1. NaBaTa2O6 (P4/mmm): r2SCAN, at 300 K with vibrations volume at 300 K with vibrations by r2SCAN 13.14 Å³ per atom
2. AlRuReO6 (P42nm): r2SCAN, at 300 K with vibrations volume at 300 K with vibrations by r2SCAN 10.03 Å³ per atom
3. CaWO4 (I41/a): r2SCAN, at 300 K with vibrations volume at 300 K with vibrations by r2SCAN 13.18 Å³ per atom [observed: volume 13.03 Å³/atom (diffraction)]
4. Li2EuBe2Ge2 (R-3m): r2SCAN+rVV10, at 300 K with vibrations volume at 300 K with vibrations by r2SCAN 16.82 Å³ per atom
5. VRuRhZn (P4/nmm): r2SCAN, at 300 K with vibrations volume at 300 K with vibrations by r2SCAN 13.36 Å³ per atom
6. Te4O11F2 (C2): r2SCAN, at 300 K with vibrations volume at 300 K with vibrations by r2SCAN 11.56 Å³ per atom
7. elpasolite Cs2NaScF6: r2SCAN, at 300 K with vibrations volume at 300 K with vibrations by r2SCAN 17.70 Å³ per atom
8. Mg3VO4 (R-3m): r2SCAN, at 300 K with vibrations volume at 300 K with vibrations by r2SCAN 9.55 Å³ per atom
9. CaZrN2 (R-3m): r2SCAN, at 300 K with vibrations volume at 300 K with vibrations by r2SCAN 13.44 Å³ per atom